DFT results

[GGA-PBEsol] Cr2Te in #63 (remark: doubtful): cell volume per atom = 18 Å³/atom
[PET-OMat-S (machine-learned potential)] Cd2Hg3S2Te3 in #44: cell volume per atom = 26 Å³/atom
[r²SCAN] MoN12WZr6 in #8: cell volume per atom = 12 Å³/atom
[PET-OMat-S (machine-learned potential)] Hf2NiPdRh4 in #65: cell volume per atom = 15 Å³/atom
[r2SCAN+rVV10] Mo3Se6Te2Zr in #156: cell volume per atom = 23 Å³/atom
[GGA-PBEsol] FePt2Ni in P4/mmm, -1% uniaxial strain along [100]: cell volume per atom = 13 Å³/atom
[GGA-PBEsol] As2Cu2Ge in #122: cell volume per atom = 18 Å³/atom
[GGA-PBEsol] CdHgS2 in #33, (001) in-plane biaxial strain of -0.75%: cell volume per atom = 25 Å³/atom
[PBEsol+SOC] Al2Hg2Y in #139: cell volume per atom = 21 Å³/atom
[r²SCAN] HfP2Pt2 in #164: cell volume per atom = 17 Å³/atom
[GGA-PBEsol] CdS2Se3Zn4 in #44: cell volume per atom = 22 Å³/atom
[CHGNet 0.3.0 (machine-learned potential)] SnTa3 in #223, (110) in-plane biaxial strain of -2%: cell volume per atom = 19 Å³/atom [measured: unstrained SnTa3 (Pm-3n): volume 18.36 Å³/atom (diffraction)]
[r²SCAN] Ca2N3P in #64: cell volume per atom = 13 Å³/atom
[Tersoff (force field)] GeSi5 in #156, +1.2% uniaxial deformation along [11-20]: cell volume per atom = 21 Å³/atom
[GGA-PBEsol] wurtzite-stannite Ag2HgSe4Sn: cell volume per atom = 27 Å³/atom [measured: volume 27.13 Å³/atom (diffraction)]
[GGA-PBEsol] Ag4CaMgS8Si2 in #38: cell volume per atom = 22 Å³/atom
[MS2] Mn2Zr in #227: cell volume per atom = 14 Å³/atom
[PET-OMat-S (machine-learned potential)] TiTa5Ge3 in R3, +1.6% biaxial strain in the (0001) plane: cell volume per atom = 18 Å³/atom
[r²SCAN] Pb3CdS4 in Imma: cell volume per atom = 25 Å³/atom
[PET-MAD-S 1.6 (machine-learned potential)] GaI6W in #216: cell volume per atom = 41 Å³/atom
[HSE06] Ca2P3Pt7Sc in #119: cell volume per atom = 17 Å³/atom
[GGA-PBEsol] Ag3Cd2CuGe2S2Te6 in #1: cell volume per atom = 28 Å³/atom
[r2SCAN+rVV10] Br2ClTi in #40: cell volume per atom = 27 Å³/atom
[GGA-PBEsol] CdS2O7 (cadmium disulfate) in #2: cell volume per atom = 16 Å³/atom
[GGA-PBEsol] Pt5CuP in P4/mmm, -0.75% biaxial strain in the (001) plane: cell volume per atom = 15 Å³/atom
[MACE-MPA-0 (machine-learned potential)] AlCFeSc2 in #123, under an applied pressure of 12 GPa: cell volume per atom = 14 Å³/atom
[LDA] AgC2N2Rb in #166: cell volume per atom = 23 Å³/atom
[r²SCAN] GeHfMg4O8 in #12: cell volume per atom = 11 Å³/atom
[PET-OMat-S (machine-learned potential)] Au4Ca2GaGe3 in #115, -0.5% uniaxial deformation along [001]: cell volume per atom = 21 Å³/atom
[r²SCAN] Ti2SiMoC4 in P3m1: cell volume per atom = 12 Å³/atom
[HSE12s] Al4CoNb2 in #8: cell volume per atom = 16 Å³/atom
[LDA] AlIrMgZr in #216: cell volume per atom = 16 Å³/atom